Computed values

| Compound | Symmetry | Case | Theory | Remark | Result | measured |
|---|---|---|---|---|---|---|
| anatase-type ZrO₂ | I4₁/amd | uniaxially strained by -0.5% along [001] | PBEsol | - | static permittivity 15.6 | unstrained ZrO2 (phase not stated): static permittivity 25 |
| CaCu5-type LaCo₅ | - | (0001)-plane biaxial strain: +2% | LDA | - | net moment 1.13 μB per atom | unstrained LaCo5 (CaCu5 type, P6/mmm): saturation moment per atom 1.18 μB (4.2 K) |
| RuNiCu | P3m1 | - | SevenNet-0 (machine-learned potential) | - | lowest optical phonon at the zone centre (negative if imaginary) 99.43 cm⁻¹ | - |
| SnPbSe₂ | R3̄m | -3.6% biaxial (101̄0) strain at constant perpendicular cell length | PBE | without LO-TO splitting | top optical phonon 152 cm⁻¹ | - |
| Ga4AsSb3 | P-43m | - | revPBE+D3(BJ) | doubtful | density of states within about 0.2 eV of the Fermi level 0.015 states/eV per atom | - |
| ordered CdSe₀.₅Te₀.₅ | P3m1 | - | bond-order (force field) | - | volume 30.7 Å³ per atom | - |
| ordered Sn₀.₃Ge₀.₄Si₀.₃ | Cm | (100)-plane biaxial strain: +0.8% | GFN1-xTB (tight binding) | - | volume 26.1 Å³ per atom | - |
| HfSnS₄ | P2₁/m | - | PBEsol | - | energy of formation -0.89 eV per atom | - |
| CdHgMg₂Se₄ | Pmm2 | - | PBE | - | energy of formation -0.83 eV per atom | - |
| Na₂ZnSe₂ | Ibam | - | PBEsol | - | lattice constant a 6.575 Å; lattice constant b 11.66 Å; lattice constant c 6.077 Å; density 3.838 g/cm³; mean distance to the nearest neighbour 2.640 Å | a = 6.628 Å (300 K, powder XRD, on the paper's own axes) |
| Pd2Ge | P63/mmc | at 4.5 GPa | PBEsol | - | density of states within about 0.2 eV of the Fermi level 0.499 states/eV per atom | - |
| Ag4SSe | Amm2 | - | PW91 | - | mean electron mass 0.28 electron masses | - |
| cuprite Cu₂O | - | uniaxially strained by -1% along [110] | PBEsol | - | volume 12.8 Å³ per atom | unstrained Cu2O (Pn-3m): volume 12.97 Å³/atom (diffraction) |
| ScB2N3 | Cmc21 | - | PBE | doubtful: it includes the strain energy of another functional's geometry | energy of formation -1.21 eV per atom | - |
| CuAlCl2Br2 | Cm | - | PBE+D3(BJ) | - | mean electron mass 0.40 electron masses | - |
| cubic Sr₂Si | - | - | PBE | - | shear modulus (Hill average) 17.76 GPa; Young's modulus (Hill average) 44.25 GPa; elastic constant C11 65.63 GPa; elastic constant C12 10.70 GPa; elastic constant C44 13.17 GPa | - |
| Li2NbBiO6 | R-3 | -3% biaxial strain in the (11-20) plane | r²SCAN+rVV10 | - | calculated smallest direct gap 2.372 eV | - |
| NaSr₄Fe₁₀As₁₀ | I4/m | - | PBE | - | energy of formation -0.48 eV per atom | - |
| Ba2PbTi3O9 | P4/mmm | - | PBEsol | - | lowest optical phonon at the zone centre (negative if imaginary) -169.1 cm⁻¹ | - |
| CsCl-type MgSc | - | uniaxially strained by -2% along [110] | LDA | - | volume 21.5 Å³ per atom | - |
| GeBi₂Te₄ | - | 2D sheet | rev-vdW-DF2 | - | calculated smallest direct gap 1.151 eV | - |
| WMo3S8 | Pmm2 | - | r²SCAN+rVV10 | - | volume 18.1 Å³ per atom | - |
| In₅Al₃N₄P₄ | P3m1 | (0001)-plane biaxial strain: +2% | r2SCAN | - | mean in-plane stress, positive in tension 3.330 GPa | - |
| Cu₂GaScO₄ | P3̄m1 | - | PBEsol | - | lattice constant a 3.092 Å; lattice constant c 11.39 Å; density 5.383 g/cm³; mean distance to the nearest neighbour 1.884 Å; shortest distance from O to its first shell of neighbours 1.820 Å; longest distance from O to its first shell of neighbours 2.032 Å | - |